How well do first-principles methods describe C4H14N12O2 (P21/c)?

Volume: calculated: r2SCAN+rVV10 7.89 Å³/atom | experiment: 8.35 Å³/atom (173 K, diffraction)